Calculated properties

Within G0W0@PBE, ceria (CeO2) (Fm-3m) (r²SCAN-relaxed geometry) is found to have a calculated direct band gap of 3.53 eV. As measured, it has a smallest direct gap of 3.37 eV (fluorite, powder, diffuse reflectance).
Within HSE06, Rb3Ce2CrS6 (C2/m) is found to have a calculated direct band gap of 2.49 eV.
Within GW (G0W0@r2SCAN), tetragonal AlInCu2Te4 (I-4) is found to have a calculated direct band gap of 1.60 eV, a calculated electronic band gap E_g with SOC included of 1.42 eV and a calculated min. direct gap (incl. SOC) of 1.42 eV.
Within G0W0@PBE, orthorhombic VCsO3 (Pbcm) (r²SCAN-relaxed geometry) is found to have a calculated direct band gap of 5.45 eV.
Within G0W0@r2SCAN, trigonal Ag2RbSbS4 (P3_221) (structure relaxed with r2SCAN+rVV10) is found to have a calculated direct band gap of 2.23 eV.
Within r2SCAN+rVV10, monoclinic ReBa5N5 (C2/m) is found to have a calculated direct band gap of 0.33 eV and a calculated electronic band gap E_g with SOC included of 0.16 eV.
tetragonal CuBaTeF (P4/nmm) was studied in GW (G0W0@r2SCAN), where its calculated direct band gap equals 2.22 eV, its calculated electronic band gap E_g with SOC included equals 2.06 eV and its calculated min. direct gap (incl. SOC) equals 2.06 eV. Experiment gives it a band gap of 2.3 eV and a band gap of 2.3 eV (298 K, bulk sample).
triclinic Co3K6Cl14 (P1) was studied in r2SCAN+U+rVV10, where its calculated direct band gap equals 0.81 eV.
Within GW (G0W0@r2SCAN), stannite-type SnZnCu2S4 is found to have a calculated direct band gap of 0.99 eV, a calculated electronic band gap E_g with SOC included of 0.97 eV and a calculated min. direct gap (incl. SOC) of 0.97 eV.
Within GW (G0W0@r2SCAN), orthorhombic Ag2SrGeS4 (I222) is found to have a calculated direct band gap of 2.17 eV, a calculated electronic band gap E_g with SOC included of 1.74 eV and a calculated min. direct gap (incl. SOC) of 2.17 eV. When Ag2SrGeS4 (tetragonal) is measured, the band gap is 1.73 eV.
Within GW (G0W0@r2SCAN), monoclinic SnCdAg2Se2S2 (C2) is found to have a calculated direct band gap of 1.17 eV, a calculated electronic band gap E_g with SOC included of 1.15 eV and a calculated min. direct gap (incl. SOC) of 1.15 eV.
Within G0W0@HSE06, monoclinic Ti3O7H2 (C2/m) (structure relaxed with r2SCAN+rVV10) is found to have a calculated direct band gap of 5.54 eV. In experiments on Ti3O7H2 (layered trititanate, C2/m), the band gap is 3.65 eV (nanostructure, UV-vis diffuse reflectance).
Within GW (G0W0@r2SCAN), tetragonal InLa5S8 (I-4) is found to have a calculated direct band gap of 2.27 eV, a calculated electronic band gap E_g with SOC included of 1.83 eV and a calculated min. direct gap (incl. SOC) of 2.26 eV.
tetragonal double perovskite AuAgCs2Cl6 was studied in GW (G0W0@r2SCAN), where its calculated direct band gap equals 1.25 eV, its calculated electronic band gap E_g with SOC included equals 1.20 eV and its calculated min. direct gap (incl. SOC) equals 1.27 eV.
Within HSE06, triclinic FeO2F2 (P-1) is found to have a calculated direct band gap of 2.94 eV.
tetragonal MgAg2O4 (I4_1/a) was studied in GW (G0W0@r2SCAN), where its calculated direct band gap equals 2.09 eV, its renormalisation factor Z at the valence-band maximum equals 0.67, its Z_CBM equals 0.71, its calculated electronic band gap E_g with SOC included equals 2.07 eV and its calculated min. direct gap (incl. SOC) equals 2.07 eV.
NaLa(CO3)2 (Pmc21) was studied in GW (G0W0@r2SCAN), where its calculated direct band gap equals 8.10 eV, its calculated electronic band gap E_g with SOC included equals 7.97 eV and its calculated min. direct gap (incl. SOC) equals 8.09 eV.
Within GW (G0W0@r2SCAN), Ag6MgF8 (R-3) is found to have a calculated direct band gap of 3.31 eV, a calculated electronic band gap E_g with SOC included of 3.10 eV and a calculated min. direct gap (incl. SOC) of 3.22 eV.
Within GW (G0W0@r2SCAN), tetragonal Cu2Y2O2SeS (P4mm) is found to have a calculated direct band gap of 2.67 eV, a calculated electronic band gap E_g with SOC included of 2.64 eV and a calculated min. direct gap (incl. SOC) of 2.64 eV.
IrBiAs (P21/c) was studied in GW (G0W0@HSE06), where its calculated direct band gap equals 0.50 eV, its calculated electronic band gap E_g with SOC included equals 0.31 eV and its calculated min. direct gap (incl. SOC) equals 0.42 eV.
Within GW (G0W0@HSE06), HgCd3O4 (Pmn21) is found to have a calculated direct band gap of 1.05 eV.
triclinic Ru2Sr3O9 (P-1) was studied in HSE06, where its calculated direct band gap equals 1.60 eV.
Within G0W0@HSE06, monoclinic Cu2PbO2 (C2/c) (r²SCAN-relaxed geometry) is found to have a calculated direct band gap of 2.05 eV. In experiments on Cu2PbO2 (C2/c), the band gap is 1.7 eV (powder, optical measurement).